Computed values

Fe replacing Al in 2H-AlN (optimal growth conditions for forming the defect) was studied in r²SCAN with HSE06 band edges, where its formation energy in the +3 charge state with the Fermi level at the valence band maximum equals 0.15 eV, its formation energy in the +2 charge state with the Fermi level at the valence band maximum equals 0.10 eV, its formation energy in the +1 charge state with the Fermi level at the valence band maximum equals 0.45 eV, its formation energy in the 0 charge state with the Fermi level at the valence band maximum equals 1.44 eV, its formation energy in the -1 charge state with the Fermi level at the valence band maximum equals 5.18 eV and its formation energy in the -2 charge state with the Fermi level at the valence band maximum equals 10.81 eV.

Diffusion of interstitial Na in orthorhombic Si2N2O (charge state +1) was studied in RPA+ on HSE06's orbitals (remark: this method missed its lab check), where its barrier height for migration in the [0 0 1] direction equals 0.56 eV.

Li replacing Zn in ordered Cd0.5Zn0.5Se [R3m, #160] was studied in r²SCAN+rVV10 with HSE06 band edges, where its (0/-) CTL above the VBM equals 0.09 eV and its (0/-) CTL below the CBM equals 1.64 eV.

Within r²SCAN with HSE06 band edges, a missing Ge atom in BeGeN2 [I-42d, #122] (equilibrated with the crystal's decomposition phases) is found to have a formation energy in the 0 charge state with the Fermi level at the valence band maximum of 7.39 eV, a formation energy in the -3 charge state with the Fermi level at the valence band maximum of 15.12 eV and a formation energy in the -4 charge state with the Fermi level at the valence band maximum of 18.97 eV.

A F interstitial in beta-BaAlF5 (optimal growth conditions for forming the defect) was studied in r²SCAN with HSE06 band edges, where its E_form (EF at midgap) equals -0.14 eV.

When VOF3 (P21/c) is measured, the volume is 13.02 Å³/atom (183 K, diffraction). Within r²SCAN+rVV10, VOF3 [Cmc2_1, #36] is found to have a V/N of 12.0 Å^3/atom.

Within DFT-r2SCAN, PdAs2O6 [P-31m, #162] is found to have a V/N of 10.6 Å^3/atom.

As measured, MoS2 (P63/mmc) has a formation enthalpy of -276.1 kJ/mol (single crystal, 298 K). Within r²SCAN+rVV10, MoS2 [P6_3/mmc, #194] is found to have a formation energy of -0.97 eV atom⁻¹.

AgNi(SO4)2 [R-3, #148] was studied in DFT-r2SCAN, where its shortest S–O bond length equals 1.46 angstrom, its shortest Ni–O bond length equals 1.96 angstrom and its shortest Ag–O bond length equals 2.73 angstrom.

Cl replacing C in B4C [Cm, #8] (under growth conditions most conducive to the defect, on the 2a site at (0.57, 0, 0.92)) was studied in r²SCAN with HSE06 band edges (remark: further charges may be stable), where its formation energy in the +3 charge state with the Fermi level at the valence band maximum equals 3.78 eV, its formation energy in the +2 charge state with the Fermi level at the valence band maximum equals 4.45 eV, its formation energy in the +1 charge state with the Fermi level at the valence band maximum equals 5.75 eV, its formation energy in the 0 charge state with the Fermi level at the valence band maximum equals 7.96 eV, its formation energy in the -1 charge state with the Fermi level at the valence band maximum equals 11.19 eV and its formation energy in the -2 charge state with the Fermi level at the valence band maximum equals 14.26 eV.

Within DFT-r2SCAN, a (210)-oriented surface of rock-salt NdN (terminated by a half-occupied layer of NdN over NdN, from the bulk band edges) (remark: 4f levels left out) is found to have an ionization energy of 3.01 eV.

Within DFT-HSE06, a missing Si atom in Ca2GeSiN4 [I-4, #82] is found to have a (-/4-) CTL above the VBM of 2.95 eV and a (-/4-) CTL below the CBM of 2.05 eV.

Within r²SCAN+rVV10, AuAsTe [P-1] is found to have a formation energy of 0.01 eV atom⁻¹.

Within r²SCAN+rVV10 with HSE06 band edges, antisite Th on the Sr sublattice in Rb2SrThS4 [P2/m, #10] (remark: further charges may be stable) is found to have a number of unpaired electrons (q = +2) of 0.00 and a number of unpaired electrons (q = +1) of 1.

Within DFT-HSE06, a random solid solution of Hf0.65Zr0.35Se3 [P2_1/m, #11] is found to have a calculated bandgap of 0.99 eV.

A (01-1)-oriented surface of LuMoO4Br [P-1, #2] (terminated by O over Br and Lu, from the bulk band edges) was studied in DFT-r2SCAN, where its electron affinity equals 5.52 eV.

A missing S atom in Lu5GaS9 [P-1, #2] (2i site, fractional coordinates 0.09, 0.98, 0.81, growth regime where this defect forms most readily) was studied in r²SCAN with HSE06 band edges (remark: further charges may be stable), where its E_form (EF at midgap) equals 2.66 eV.

A Sn–S defect pair (Sn_Si–S_Si) in Si-I was studied in DFT-HSE06, where its (2+/+) CTL above the VBM equals 0.61 eV, its (2+/+) CTL below the CBM equals 0.53 eV, its (+/0) CTL above the VBM equals 0.96 eV and its (+/0) CTL below the CBM equals 0.19 eV.

Within DFT-HSE06, a Mg–Lu defect pair (Mg_Hf–Lu_Hf) in monoclinic HfO2 (remark: the host may rearrange around Lu_Hf–Mg_Hf(+2); shallow levels aren't counted) is found to have a maximum stable defect charge q of 2 e.

Within DFT-r2SCAN, the (11-21) surface of PrPdZn [P-62m] (ending in PdZn over Pr and, on the other side, ending in 2 Pd over 2 Pr) is found to have a γ_avg of 1.04 J m⁻² and a mean direction-averaged surface stress (tensile positive) of 0.8 N/m.

Within DFT-r2SCAN, a (101)-oriented surface of SrFe2As2 [I4/mmm, #139] (terminated by a half-occupied layer of Sr over Fe) is found to have a vertical relaxation of surface strontium (negative towards the centre of the slab) of -0.32 angstrom.

Within r²SCAN+rVV10, GeAsP [C2] is found to have an E_hull of 60 meV per atom, an energy of cohesion of 3.53 eV atom⁻¹ and a ρ of 3.89 g/cm3.

Within r²SCAN+rVV10 with HSE06 band edges, antisite Ga on the S sublattice in YGaS3 [Ama2, #40] (4b position, fractional coordinates 0.25, 0.07, 0.71) is found to have a zero-phonon line (ZPL) for hole capture at q = +2 of 1.59 eV and a Franck-Condon shift dFC for capture of a hole by a center of charge +2 of 1.49 eV.

A (101)-oriented surface of BiAuCl6 [P-1, #2] (terminated by Cl (out of 4 Cl) over Cl, Cl, 3 Cl (out of 4 Cl) and Cl) was studied in r²SCAN+rVV10, where its E_surf equals 0.24 J m⁻².